| Formula | Space group | System | Method | Remark | Result | experiment |
|---|---|---|---|---|---|---|
| Co1 Pt2 Sc3 | No. 123 | -1.5% (001) biaxial strain | r²SCAN+SOC | - | DOS near EF (about ±0.2 eV) 0.513 states/eV per atom; largest magnitude of the atomic orbital moment μL 0.042 μB | - |
| S3 Zr1 | No. 63 | at 1.5 gigapascals | HSE06+D3 | - | d_max from Zr to its first coordination shell 2.687 Å; (V − V0)/V0 -4.362 % | - |
| F6 Mo1 Ni1 | No. 148 | uniaxially strained by +1.2% along [0001] | r2SCAN meta-GGA | - | average volume per atom 12.6 Å³/atom | - |
| Ag1 Al4 Co3 | No. 123 | - | r2SCAN meta-GGA | - | compression modulus 158 GPa | - |
| Si3GeC6 | Cm | +2.4% uniaxial strain along [100] | SevenNet-0 (machine-learned potential) | - | average volume per atom 9.8 Å³/atom | - |
| Bi1 S1 Y1 | No. 129 | - | r2SCAN meta-GGA | - | calculated energy band gap 0.00 eV | - |
| C6H8Cl2N2Pd | P2/c | - | optB88-vdW | - | calculated energy band gap 1.24 eV | - |
| In5 Li1 S4 Se4 | No. 111 | - | GGA-PBEsol | doubtful | direction-averaged hole mass mh (harmonic mean) 0.378 m₀ | - |
| Te4 W3 | No. 176 | - | GGA-PBEsol | - | calculated energy band gap 0.00 eV | - |
| K1 S2 Y1 | No. 166 | in the unit cell of KLaS2 | GGA-PBEsol | - | direction-averaged hole mass mh (harmonic mean) 1.848 m₀; G_Hill 22.26 GPa; Hill-averaged Young's modulus 52.33 GPa; C11 66.69 GPa; C12 11.38 GPa | - |
| C14H10 | P21 | at 1.5 GPa | MACE-MPA-0+D3(BJ) (machine-learned potential) | doubtful: it relaxed to a cell whose proportions differ from the given one's by over 8%; without LO-TO splitting | highest optical phonon frequency at Γ 3185 cm⁻¹ | C14H10 (P21) at ambient pressure: highest zone-centre phonon = 3088 cm⁻¹ (295 K, Raman scattering) |
| Al1 In1 Nb1 Zr1 | No. 99 | - | r²SCAN+SOC | doubtful | average Fermi velocity 4.270 10⁵ m/s | - |
| Au5 Pt1 | No. 189 | - | DFT-LDA | - | DOS near EF (about ±0.2 eV) 0.340 states/eV per atom | - |
| SrPbHf2O6 | Pmma | Pmma order with 67% unlike pairs | r2SCAN meta-GGA | - | average volume per atom 13.7 Å³/atom | - |
| Hf1 N1 | No. 194 | - | LAK | doubtful: the k-mesh, or the interpolation on it, may be too coarse | DOS near EF (about ±0.2 eV) 0.244 states/eV per atom; average Fermi velocity 5.462 10⁵ m/s | - |
| Ca3 Fe2 I2 O5 | No. 139 | - | WC | doubtful: it includes the strain energy of another functional's geometry | E_f -2.23 eV atom⁻¹ | - |
| Fe3Co2 | C2/c | - | r2SCAN meta-GGA | - | DOS near EF (about ±0.2 eV) 1.477 states/eV per atom | - |
| In2 Mg1 S4 | No. 166 | - | DFT-LDA | - | G_Hill 18.46 GPa; Hill-averaged Young's modulus 48.55 GPa; C11 85.09 GPa; C12 39.63 GPa; C13 22.34 GPa | - |
| Al1 Co2 Ni1 Pt2 | No. 12 | uniaxially strained by +1.5% along [001] | PET-OMat-S (machine-learned potential) | - | energy difference ΔE with respect to the unstrained lattice 1.738 meV per atom; longitudinal stress in uniaxial tension (+) or compression (−) 2.802 GPa | - |
| Mo2 O6 Ta1 Ti1 | No. 146 | - | PBEsol+DMFT | - | calculated energy band gap 0.00 eV | - |
| Cl4 F2 Sn1 Tl2 | No. 12 | -2% (001) biaxial strain | rev-vdW-DF2 | - | direction-averaged hole mass mh (harmonic mean) 0.810 m₀; energy difference ΔE with respect to the unstrained lattice 1.683 meV per atom; mean biaxial stress (tension positive) -0.430 GPa | - |
| UNiCu4 | F-43m | - | GGA-PBEsol | - | G_Hill 70.10 GPa; Hill-averaged Young's modulus 185.0 GPa; C11 259.4 GPa; C12 126.2 GPa; C44 72.54 GPa; νH 0.319 | - |
| Hg1 Mg4 S2 Te3 | No. 160 | - | GGA-PBEsol | - | electron band mass 0.10 m₀ | - |
| Al1 Ga3 Se3 Te1 | No. 156 | - | DFT-LDA | doubtful: it includes the strain energy of another functional's geometry | E_f -0.48 eV atom⁻¹ | - |